Computed values

Q: What does DFT (LDA) give for ilmenite-type GeMgO$_3$?
A: The static dielectric constant is 10.1.
Experiment gives GeMgO3 (Pbca) a static permittivity of 6.8 (polycrystal, microwave dielectric measurement).

Q: What does DFT-PBEsol give for SrC2N2S2 in C2/c?
A: The static dielectric constant is 6.9.

Q: What does PBE+D3(BJ) give for O$_3$Te in C2/m, monoclinic?
A: The static dielectric constant is 7.3.

Q: What does DFT-PBEsol give for Al$_3$GaH$_{12}$ in R-3m, rhombohedral?
A: The static dielectric constant is 9.8.

Task: estimate the DFT-PBE result for willemite-II N$_4$Si$_3$.
Answer: static dielectric constant 9.5
Experimentally, N4Si3 (phase not stated) has a static permittivity of 7 (298 K).

Q: What does DFT-PBEsol give for AlGa$_3$P$_4$ in P-43m, cubic?
A: The static dielectric constant is 12.1.

Task: estimate the DFT-PBE result for N$_2$OSiTi in Cc, monoclinic.
Answer: static dielectric constant 9.2

Q: What does DFT-PBEsol give for Ca3MgSe4 in Pm-3m (remark: doubtful)?
A: The static dielectric constant is 25.5.

Task: estimate the DFT-PBEsol result for GeO$_4$Sn in I4$_1$md, tetragonal (remark: doubtful).
Answer: static dielectric constant 16.3

Q: What does DFT-PBEsol give for AlCu$_3$In$_2$O$_6$ in C2/m, monoclinic (remark: doubtful)?
A: The static dielectric constant is 9.2.

Task: estimate the DFT-PBE result for Hf$_2$O$_8$TiZr in C222, orthorhombic.
Answer: static dielectric constant 23.6

Task: estimate the DFT-PBEsol result for GaN$_2$Sc in C2/m, monoclinic.
Answer: static dielectric constant 45.5

Q: What does DFT-PBE give for Sc3AlN4 in P-43m?
A: The static dielectric constant is 12.3.

Task: estimate the DFT-PBEsol result for wurtzite MgS in P63mc.
Answer: static dielectric constant 6.7
Experimentally, MgS (rock salt, Fm-3m) has a static permittivity of 11.

Q: What does DFT-PBEsol give for GeO$_8$SiSn$_2$ in Immm, orthorhombic?
A: The static dielectric constant is 13.4.

Task: estimate the DFT (r2SCAN) result for sellaite (F$_2$Mg).
Answer: static dielectric constant 5.1
When F2Mg (P42/mnm) is measured, the static permittivity is 5.5.

Q: What does DFT-PBEsol give for C$_4$SiSn$_3$ in P-43m, cubic?
A: The static dielectric constant is 13.2.

Q: What does DFT-PBEsol give for HfZrTiSiO8 in Imm2?
A: The static dielectric constant is 88.3.

Q: What does DFT-PBEsol give for In4GaP5 in Imm2 (remark: doubtful)?
A: The static dielectric constant is 14.5.

Task: estimate the PBE+D3(BJ) result for AlInSeTe in Pm, monoclinic (remark: doubtful).
Answer: static dielectric constant 11.0

Q: What does DFT-PBEsol give for Li$_8$SSe$_3$ in Pm-3m, cubic?
A: The static dielectric constant is 7.8.

Task: estimate the DFT (r2SCAN) result for MgS$_5$Zn$_4$ in Imm2, orthorhombic.
Answer: static dielectric constant 8.1

Task: estimate the DFT-PBE result for AgCuI$_4$Na$_2$ in P-42m, tetragonal.
Answer: static dielectric constant 5.8

Task: estimate the DFT-PBEsol result for Mg$_3$SSe$_3$Zn in Amm2, orthorhombic.
Answer: static dielectric constant 20.9